First-principles data

trigonal NiO6Pa2 (space group P321) was studied in r2SCAN+U, where its computed energy band gap equals 3.05 eV.

Within B3LYP, orthorhombic Al18Au17InS36 (space group Amm2) is found to have a computed energy band gap of 1.64 eV.

Within HSE06 with spin-orbit coupling, orthorhombic BiLi7S2 (space group Pnma) is found to have a computed energy band gap of 2.17 eV.

Within r²SCAN, Pt3Au2 (space group Cmcm) is found to have a computed energy band gap of 0.00 eV.

monoclinic CdMg2Te3 (space group Cc) was studied in DD-RSH-CAM with spin-orbit coupling, where its computed energy band gap equals 3.01 eV.

monoclinic Ag2F3Nb3O7 (space group Cc) was studied in HSE06, where its computed energy band gap equals 3.11 eV.

Within r2SCAN+rVV10, rhombohedral AsCuGeNi (space group R-3m) is found to have a computed energy band gap of 0.00 eV.

monoclinic H26K28O (space group Cm) was studied in GW (G0W0 from r2SCAN), where its computed energy band gap equals 3.52 eV.

Within HSE06, trigonal Nb2S5 (space group P321) is found to have a computed energy band gap of 1.84 eV.

Within r²SCAN, tetragonal AlMnV8 (space group P4/m) is found to have a computed energy band gap of 0.00 eV.

Within HSE06, orthorhombic Mg18O23Ti6 (space group Pmmm) is found to have a computed energy band gap of 1.05 eV.

Experimentally, Ca2Sb2O7 (Imma) has an optical gap of 4.5 eV (from a Tauc plot, at an unstated temperature, by diffuse reflectance, on a powder). monoclinic calcium pyroantimonate (space group P21) was studied in HSE06, where its computed energy band gap equals 2.15 eV.